DFT results

HISeTi (R3m) by DFT-LDA => elastic stiffness constant C13 13.22 GPa, elastic stiffness constant C33 50.54 GPa, elastic stiffness constant C44 12.33 GPa, ν_H 0.249
RbCdP (P4/nmm) by optPBE-vdW => elastic stiffness constant C13 16.23 GPa, elastic stiffness constant C33 40.94 GPa, elastic stiffness constant C44 11.34 GPa, ν_H 0.267, polycrystalline P-wave velocity 3.306 km/s, S-wave velocity of the polycrystalline material 1.864 km/s
Ba3As2P (P-62m) by DFT (PBEsol) => elastic stiffness constant C13 28.04 GPa, elastic stiffness constant C33 58.87 GPa, elastic stiffness constant C44 23.81 GPa, ν_H 0.300, polycrystalline P-wave velocity 3.582 km/s, S-wave velocity of the polycrystalline material 1.914 km/s
B2GeMgO6 (R-3) by DFT-LDA => elastic stiffness constant C13 81.34 GPa, elastic stiffness constant C33 237.1 GPa, elastic stiffness constant C44 78.79 GPa, ν_H 0.245, polycrystalline P-wave velocity 8.683 km/s, S-wave velocity of the polycrystalline material 5.048 km/s
ScInPbI6 (P312) by DFT (PBEsol) => elastic stiffness constant C13 10.67 GPa, elastic stiffness constant C33 15.81 GPa, elastic stiffness constant C44 6.78 GPa, ν_H 0.357, polycrystalline P-wave velocity 2.076 km/s, S-wave velocity of the polycrystalline material 0.980 km/s
SrLiBi (P-6m2) by HSE06 hybrid DFT => elastic stiffness constant C13 7.22 GPa, elastic stiffness constant C33 66.33 GPa, elastic stiffness constant C44 13.72 GPa, ν_H 0.212, polycrystalline P-wave velocity 3.260 km/s, S-wave velocity of the polycrystalline material 1.970 km/s
MoNbV (P3m1) by HSE06 hybrid DFT => elastic stiffness constant C13 171.1 GPa, elastic stiffness constant C33 256.2 GPa, elastic stiffness constant C44 81.14 GPa, ν_H 0.354, polycrystalline P-wave velocity 5.958 km/s, S-wave velocity of the polycrystalline material 2.830 km/s; vs experiment: MoNbV (alloy, Im-3m): Poisson's ratio = 0.375 (Hill average of constants from in-situ neutron diffraction)
CuGaLaNi (R3m) by HSE03 => elastic stiffness constant C13 49.27 GPa, elastic stiffness constant C33 106.3 GPa, elastic stiffness constant C44 25.98 GPa, ν_H 0.321, polycrystalline P-wave velocity 4.152 km/s, S-wave velocity of the polycrystalline material 2.130 km/s